First-principles data

With r²SCAN, we obtain for the Ta-Nb-W compound Ta5Nb2W5 (C2/m) a magnetic moment of 0.00 Bohr magnetons per atom. Calculations on calcium hafnium phosphide (CaHf2P3) (P6_3/mmc) with r²SCAN yield a magnetic moment of 0.00 Bohr magnetons per atom. With r2SCANh, we obtain for Cu16In8GaAl7Se16S16 (P1) a magnetic moment of 0.00 Bohr magnetons per atom. Calculations on promethium iridium phosphide (PmIr2P2) (P4/nmm) with r²SCAN (remark: 4f moments left out) yield a magnetic moment of 0.00 Bohr magnetons per atom. Measurements on Co2HfGa (Fm-3m) find a saturation moment per atom of 0.15 μB. Calculations on L21 Co2HfGa with r²SCAN yield a magnetic moment of 0.00 Bohr magnetons per atom. With r²SCAN, we obtain for the Mg-Cr-Pt-Sn compound Mg32CrPt16Sn15 (Fmm2) a magnetic moment of 0.07 Bohr magnetons per atom. With r²SCAN, we obtain for tantalum nickel phosphide (Ta2NiP) (P2_1/m) a magnetic moment of 0.00 Bohr magnetons per atom. Calculations on niobium arsenide (Nb4As3) (Cmcm) with GGA-PBEsol yield a magnetic moment of 0.00 Bohr magnetons per atom. Calculations on the Fe-Al-Sn compound Fe3Al3Sn2 (P-1) with r²SCAN yield a magnetic moment of 0.00 Bohr magnetons per atom. With r²SCAN, we obtain for iseite (Mn2Mo3O8) a magnetic moment of 0.00 Bohr magnetons per atom. Calculations on LaIr2Zn2 (P4/mmm) with r²SCAN yield a magnetic moment of 0.00 Bohr magnetons per atom. Calculations on silver magnesium gallium telluride (AgMgGaTe3) (Cc) with r2SCAN+rVV10 yield a magnetic moment of 0.00 Bohr magnetons per atom. Calculations on cesium chromium molybdenum oxide (Cs24Cr7MoO28) (P1) with r2SCAN+U yield a magnetic moment of 0.00 Bohr magnetons per atom. With r²SCAN, we obtain for calcium silver antimonide (CaAgSb) (Pnma) a magnetic moment of 0.00 Bohr magnetons per atom. With r²SCAN, we obtain for the Zr-Ti-Sn compound ZrTi6Sn4 (R-3m) a magnetic moment of 0.00 Bohr magnetons per atom. Calculations on lithium tantalum oxide (Li7TaO6) (R3) with HSE yield a magnetic moment of 0.00 Bohr magnetons per atom.